Simulation summary

crystal  symmetry  case  method  theoretical Eg [eV]  observed
Ga2GeN4Zn  #121  -  G0W0 with spin-orbit coupling  3.19  Ga2GeN4Zn (alloy, P63mc): band gap = 3.02 eV
CaAl2Si2-type As2BaMg2  -  -  an optimally tuned hybrid with spin-orbit coupling  1.84  -
β-BaF6Zr  -  -  HSE  8.72  -
Ga32O47S  #5  start: r²SCAN  GW (G0W0@r2SCAN)  4.14  -